CsCuO (Cmcm) | GGA-PBEsol | V/N 25.4 Å3/atom [measured: volume 25.60 Å³/atom (diffraction)]
CaMgIn2 (Fm-3m) | DFT-LDA | V/N 23.5 Å3/atom